Computed values

DFT (r2SCAN) run on PtScAs in F-43m finished: mean atomic volume = 19.2 Å³/atom
r2SCAN+U run on PuCs2O3 in Cmc2_1 finished: mean atomic volume = 23.9 Å³/atom
r2SCAN+rVV10 run on TlSr2YCl8 in P2/m finished: mean atomic volume = 31.6 Å³/atom
r2SCAN+rVV10 run on C12H17NOZn in P-1 finished: mean atomic volume = 8.7 Å³/atom
DFT (r2SCAN) run on SrPt2GeSb in P21/m finished: mean atomic volume = 21.5 Å³/atom
DFT (r2SCAN) run on Y3La5 in Cmmm finished: mean atomic volume = 35.8 Å³/atom
DFT (r2SCAN) run on Ca3Mg12Rh4 in P63/mmc finished: mean atomic volume = 20.8 Å³/atom
r2SCAN+rVV10 run on Mo2Cs2O7 in C2/m finished: mean atomic volume = 22.0 Å³/atom; vs expt.: Mo2Cs2O7 (P21/c): volume 19.39 Å³/atom (293 K, diffraction)
DFT (r2SCAN) run on Au5In4Ge in P1 finished: mean atomic volume = 21.3 Å³/atom
r2SCAN+rVV10 run on GaNaSiSe4 in Cmcm finished: mean atomic volume = 25.3 Å³/atom
DFT (r2SCAN) run on Hf4CoCu3 in Pmm2 finished: mean atomic volume = 16.6 Å³/atom
r2SCAN+rVV10 run on Li2AgI3 in Cc finished: mean atomic volume = 32.7 Å³/atom
DFT (r2SCAN) run on Au2PtSc in P4mm finished: mean atomic volume = 17.6 Å³/atom
DFT (r2SCAN) run on Ni6Mg2C in Fm-3m finished: mean atomic volume = 11.0 Å³/atom
DFT (r2SCAN) run on Pb3NiLa5 in P6_3/mcm finished: mean atomic volume = 32.2 Å³/atom
DFT (r2SCAN) run on Ni14MnV in P4/mmm finished: mean atomic volume = 10.8 Å³/atom
r2SCAN+U run on CuCaGe2O6 in C2/c finished: mean atomic volume = 11.9 Å³/atom; vs expt.: CuCaGe2O6 (P21/c): volume 11.73 Å³/atom (200 K, diffraction)
DFT (r2SCAN) run on ZnZr4C2S in P-6m2 finished: mean atomic volume = 16.3 Å³/atom
r2SCAN+rVV10 run on Ca2TlNaCl8 in P2/m finished: mean atomic volume = 26.6 Å³/atom
r2SCAN+U run on CoLi8O5F in P1 finished: mean atomic volume = 9.4 Å³/atom
DFT (r2SCAN) run on La2AgAl2 in C2/m finished: mean atomic volume = 26.2 Å³/atom
r2SCAN+U run on Cs2CdFe3F12 in C2/m finished: mean atomic volume = 16.7 Å³/atom
DFT (r2SCAN) run on La2NiIr in Amm2 finished: mean atomic volume = 23.4 Å³/atom
DFT (r2SCAN) run on Al3Au2Mg in Pmc2_1 finished: mean atomic volume = 17.4 Å³/atom
DFT (r2SCAN) run on Rb2ZrF6 in P-3m1 finished: mean atomic volume = 17.2 Å³/atom; vs expt.: volume 17.60 Å³/atom (diffraction)
DFT (r2SCAN) run on NbHfSi in Pnma finished: mean atomic volume = 17.6 Å³/atom
DFT (r2SCAN) run on half-Heusler FeTaSb finished: mean atomic volume = 17.2 Å³/atom
DFT (r2SCAN) run on ZnCu2Ti in Fm-3m finished: mean atomic volume = 13.1 Å³/atom
DFT (r2SCAN) run on Zr3Al5 in Pmmm finished: mean atomic volume = 18.3 Å³/atom
r2SCAN+U run on InMgCeBr6 in P-31c finished: mean atomic volume = 36.0 Å³/atom
DFT (r2SCAN) run on AuPd9La2 in P4/mmm finished: mean atomic volume = 17.6 Å³/atom
DFT (r2SCAN) run on Zn3SiAs4 in Pmn21 finished: mean atomic volume = 21.7 Å³/atom